First-principles data

r2SCAN gives Pt2AuGa intermetallic in P4/nmm, no. 129 a density of 17.61 g/cm³, an energy above competing phases of 50 meV/atom, a cohesive energy of 4.79 eV/atom and a states at Fermi level of 0.28 per eV per atom.

r2SCAN predicts that TmCu2ScS4 in P2/m has an energy of formation of -1.53 eV/atom.

PBE gives Ni3CuAl4 intermetallic in Im-3m, no. 229 an energy of formation of -0.55 eV/atom.

r2SCAN gives Na2MoO4 in Cmcm a volume of 14.9 Å³/atom. As measured, Na2MoO4 (Fd-3m) has a volume of 13.50 Å³/atom (298 K, diffraction).